Computed values

Task: estimate the DFT (LDA) result for MnHgCl2 in C2/m ((010) in-plane biaxial strain of +2.4%, no out-of-plane cell relaxation).
Answer: largest spin moment on one atom 4.234 μB

Q: What does DFT-HSE06 give for AgMnO2 in C2/m (+1% (100) biaxial strain) (remark: not the ground state)?
A: The largest spin moment on one atom is 3.534 μB, the energy relative to the unstrained cell is 1.793 meV/atom and the mean in-plane stress, positive in tension is 2.276 GPa.

Q: What does HISS give for CaMnF6 in R-3 (+0.5% (0001) biaxial strain)?
A: The largest spin moment on one atom is 2.653 μB.

Task: estimate the optB86b-vdW+U result for RbCrS2 in R3m.
Answer: largest spin moment on one atom 3.241 μB

Q: What does WC give for Mn2CoAl in F-43m (ε_[001] = -1%, uniaxial)?
A: The largest spin moment on one atom is 3.337 μB.

Q: What does BEEF-vdW give for Mg3Sc4Rh in P4/mmm (remark: doubtful)?
A: The largest spin moment on one atom is 0.000 μB.

Q: What does DFT-r2SCAN give for MoF3 in R-3c (remark: not the ground state)?
A: The largest spin moment on one atom is 2.020 μB.
Measurements on it find an ordered moment of 3 μB (distorted ReO3 type, for Mo).

Task: estimate the DFT-PBEsol result for Rb2VCl3F in Immm (ε_[001] = +0.8%, uniaxial) (remark: not the ground state).
Answer: largest spin moment on one atom 2.315 μB, energy relative to the unstrained cell 0.219 meV/atom and uniaxial stress, positive in tension 0.353 GPa

Q: What does AM05 give for CuSnF6 in P-1 (remark: doubtful)?
A: The largest spin moment on one atom is 0.727 μB.

Q: What does DFT-PBEsol give for LiY2RuO6 in P21/c (remark: not the ground state)?
A: The largest spin moment on one atom is 1.893 μB.

Task: estimate the r2SCAN+rVV10 result for CoC2N2S2 in C2/m (at a pressure of 2 GPa).
Answer: largest spin moment on one atom 2.457 μB
When CoC2N2S2 (C2/m) at ambient pressure is measured, the ordered moment is 3.018 μB (for Co, 1.5 K, powder neutron diffraction).

Task: estimate the rev-vdW-DF2 result for CdCoS2 in P-4m2 (remark: not the ground state; doubtful: it relaxed to a cell whose proportions differ from the given one's by over 8%).
Answer: largest spin moment on one atom 2.293 μB